SnICl (Pnma) / r2SCAN+rVV10, averaged at 300 K / average hole effective mass: 1.209 mₑ
Ti<sub>2</sub>B<sub>2</sub>H<sub>3</sub> (R-3m) / r2SCAN / enthalpy of formation: -0.6 eV/atom
BiBr<sub>3</sub> (bismuth bromide) (Cmcm) / HSE06+D3 / atomic volume: 28 Å3/atom [lab value: BiBr3 (C2/m): volume 36.37 Å³/atom (diffraction)]
AlRbSiO<sub>4</sub> (F-43m), temperature: 300 / PET-MAD, anharmonic (SCPH), on a structure that the potential relaxed and DFT didn't / lowest static phonon frequency in the supercell at 300 K (SCPH, machine-learned potential): -22 cm^-1 / static frequency of the softest cell-doubling mode at 300 K (SCPH, machine-learned potential): -22 cm^-1 / lattice anharmonicity σ from SCPH calculations at 300 K with a machine-learned force field: 0.24 / lowest temperature of dynamical stability from SCPH with an MLIP: 360 K
Ra5Ba3Te8I8 (Cm), gap: HSE06, wavelength: 589, thickness: 500 / r2SCAN with independent particles and HSE06's gap / polarization anisotropy of the absorption onset: 1.51 eV / absorption coefficient at 589 nm: 40.95 per μm / photovoltaic efficiency limit for an absorber thickness of 500 nm: 29.9 % / electronic contribution to the relative permittivity at the independent-particle level: 7.07
RhSb (Pnma) / phonons alone in PBEsol, at 300 K / electron mean free path λ (300 K): 8.5 nm
LiPS<sub>2</sub> (C2/c) / HSE06+D3 / calculated direct band gap: 3.01 eV / theoretical density: 2.24 g cm⁻³
KMgHF2 (P-3m1) / HSE06 / calculated band gap: 6.2 eV
CsLiZrS3 (Cmcm) / r2SCAN / atomic volume: 25 Å3/atom
GaLaF<sub>6</sub> (R-3), no spin / r2SCAN+U / enthalpy of formation: -3.7 eV/atom
Rh<sub>5</sub>La<sub>2</sub>B<sub>4</sub> (Fmmm) / r2SCAN / enthalpy of formation: -0.8 eV/atom
NaMgNbO4 (P3) / r2SCAN / magnetic moment: 0.0 μ_B/atom
PbP<sub>2</sub>O<sub>7</sub> (P2<sub>1</sub>2<sub>1</sub>2<sub>1</sub>), compare: mixture / LDA against the same mixture / formation energy with respect to competing phases (LDA): 76 meV atom⁻¹
Sn5C6Te3 (P3m1) / r2SCAN+rVV10 / atomic volume: 24 Å3/atom
InPd<sub>3</sub> (Pm-3m) / r2SCAN / theoretical density: 11.27 g cm⁻³ / atomisation energy per atom: 4.15 eV/atom / electronic DOS g(E<sub>F</sub>): 0.751 per eV per atom
Pd<sub>2</sub>SrAs<sub>2</sub> (I4/mmm) / r2SCAN+rVV10 / magnetic moment: 0.0 μ_B/atom